Computed values

## SrMn2As2 in P-3m1
BEEF-vdW results
atomic volume: 23.5 Å³/atom

## rock salt AgCl in Fm-3m
PBE0 results
isotropic shear modulus: 8.36 GPa
isotropic modulus of elasticity E: 23.5 GPa
isotropic Poisson ratio ν: 0.408
elastic tensor component C11: 55.9 GPa
elastic tensor component C12: 36.1 GPa
elastic tensor component C13: 36.1 GPa
expt.: shear modulus = 8.03 GPa (isotropic average of measured elastic constants), Young's modulus = 20 GPa, Poisson's ratio = 0.41 (cerargyrite), C11 = 60.1 GPa (single crystal, 293 K, ultrasonic), C12 = 36 GPa (single crystal, 298 K)

## Ni4B3 in Pnma
DFT-r2SCAN results
atomisation energy per atom: 5.59 eV/atom

## vacancy-ordered double perovskite Br6Rb2Sn in Fm-3m
HSEsol results
E_f: -1.33 eV/atom

## trigonal Ge3O11Pb5 in P3
vdW-DF2 results
atomic volume: 18.9 Å³/atom
expt.: volume = 16.95 Å³/atom (298 K, diffraction)

## trigonal Ba5Nb4O15 in P-3m1
BLYP results
E_f: -3.05 eV/atom

## rock-salt TiN in Fm-3m
r²SCAN-L results
atomic volume: 9.5 Å³/atom
expt.: volume = 9.51 Å³/atom (diffraction)

## Heusler MnRh2Sn
BEEF-vdW results
atomic volume: 15.8 Å³/atom
expt.: volume = 15.27 Å³/atom (diffraction)

## tetragonal Ru2Si2U in I4/mmm
BLYP results
unit cell dimension a: 4.233 Å
cell length c: 9.699 Å
expt.: a = 4.124, c = 9.582 Å (body-centred tetragonal, 4.2 K, quoted earlier experiment)

## Cs2ZnGe3S8 in P21/c
r²SCAN+D4 results
remark: it relaxed far from the starting structure
theoretical E_g^dir: 2.53 eV

## tetragonal AlGeNd in I4_1md
MS2 results
unit cell dimension a: 4.208 Å
cell length c: 14.640 Å
expt.: a = 4.231, c = 14.636 Å (tetragonal LaPtSi type, 173 K, single crystal x-ray diffraction)

## Aurivillius-phase Bi2Nb2O9Sr in Cmc2_1
PBE0 results
atomic volume: 13.9 Å³/atom
expt.: volume = 13.53 Å³/atom (diffraction)

## Cs2AgVS4 in Fddd
vdW-DF3-opt2 results
theoretical E_g^dir: 1.56 eV

## rock salt BaS, on the r2SCAN+rVV10 structure
G0W0 from r²SCAN results
theoretical bandgap energy: 3.93 eV
expt.: band gap = 3.81 eV (an indirect gap, at an unstated temperature)

## diopside (CaMgSi2O6) in C2/c
DFT-PBE results
high-frequency dielectric constant ε_∞: 3.00

## hexagonal AlC3Ta4 in P6_3/mmc
RPBE results
remark: the same as without the splitting, since it is a metal in RPBE
highest Γ-point phonon frequency including LO-TO splitting: 660 cm⁻¹